Computed values

Calculations on PtAuAgZn (space group P4mm) with PET-MAD-S 1.6 (machine-learned potential) yield an elastic constant C44 of 45.13 GPa, a Poisson's ratio (Hill average) of 0.362, a longitudinal speed of sound in a polycrystal of 3.452 km/s, a transverse speed of sound in a polycrystal of 1.603 km/s and an elastic Debye temperature of 213.4 K.
Calculations on ZrAuCu (space group P-6m2) with EAM (force field) yield an elastic constant C44 of 18.98 GPa, a Poisson's ratio (Hill average) of 0.403, a longitudinal speed of sound in a polycrystal of 3.733 km/s, a transverse speed of sound in a polycrystal of 1.506 km/s and an elastic Debye temperature of 194.8 K.
With PBEsol, we obtain for SrMg2F6 (space group P-31m) an elastic constant C44 of 42.93 GPa, a highest zone-centre vibration of the computed cell of 463.5 cm⁻¹, a Poisson's ratio (Hill average) of 0.303, a longitudinal speed of sound in a polycrystal of 5.841 km/s, a transverse speed of sound in a polycrystal of 3.105 km/s and an elastic Debye temperature of 432.7 K.
Calculations on MnAuZn2 (space group I-4m2) with PET-OMat-S (machine-learned potential) yield an elastic constant C44 of 51.54 GPa, a Poisson's ratio (Hill average) of 0.371, a longitudinal speed of sound in a polycrystal of 3.705 km/s, a transverse speed of sound in a polycrystal of 1.679 km/s and an elastic Debye temperature of 227.2 K.
With SevenNet-0 (machine-learned potential), we obtain for MgLaIrGe2 (space group I-4m2) an elastic constant C44 of 29.65 GPa, a Poisson's ratio (Hill average) of 0.370, a longitudinal speed of sound in a polycrystal of 4.122 km/s, a transverse speed of sound in a polycrystal of 1.871 km/s and an elastic Debye temperature of 231.3 K.
Calculations on SrRh2SiGe (space group P4/nmm) with PET-OMat-S (machine-learned potential) yield an elastic constant C44 of 50.65 GPa, a Poisson's ratio (Hill average) of 0.325, a longitudinal speed of sound in a polycrystal of 4.869 km/s, a transverse speed of sound in a polycrystal of 2.478 km/s and an elastic Debye temperature of 312.8 K.
With MACE-MPA-0 (machine-learned potential), we obtain for ZrCo2P2 (space group I4/mmm) an elastic constant C44 of 77.17 GPa, a Poisson's ratio (Hill average) of 0.326, a longitudinal speed of sound in a polycrystal of 6.558 km/s, a transverse speed of sound in a polycrystal of 3.334 km/s and an elastic Debye temperature of 477.2 K.
With SevenNet-l3i5 (machine-learned potential), we obtain for VPd3 (space group P6_3/mmc) an elastic constant C44 of 30.23 GPa, a Poisson's ratio (Hill average) of 0.377, a longitudinal speed of sound in a polycrystal of 4.714 km/s, a transverse speed of sound in a polycrystal of 2.094 km/s and an elastic Debye temperature of 286.4 K. As measured, VPd3 (I4/mmm) has a longitudinal speed of sound of 5.137 km/s (polycrystal, ultrasonic) and a transverse speed of sound of 2.66 km/s (by ultrasonic measurement, on a polycrystal).
Calculations on HfSeH2 (space group R-3m) with MACE-MPA-0+D3(BJ) (machine-learned potential) yield an elastic constant C44 of 19.28 GPa and a Poisson's ratio (Hill average) of 0.228.
With SevenNet-0 (machine-learned potential), we obtain for CaY2Te3 (space group P-3m1) an elastic constant C44 of 28.07 GPa, a Poisson's ratio (Hill average) of 0.356, a longitudinal speed of sound in a polycrystal of 3.264 km/s, a transverse speed of sound in a polycrystal of 1.542 km/s and an elastic Debye temperature of 165.0 K.
Calculations on Fe4Pt5Ni (space group P4/mmm) with EAM (force field) yield an elastic constant C44 of 87.74 GPa, a Poisson's ratio (Hill average) of 0.378, a longitudinal speed of sound in a polycrystal of 4.206 km/s, a transverse speed of sound in a polycrystal of 1.865 km/s and an elastic Debye temperature of 268.0 K.
With r²SCAN, we obtain for TiIrO4 (space group I4_1md) an elastic constant C44 of 102.4 GPa, a Poisson's ratio (Hill average) of 0.344, a longitudinal speed of sound in a polycrystal of 6.974 km/s, a transverse speed of sound in a polycrystal of 3.398 km/s and an elastic Debye temperature of 517.4 K.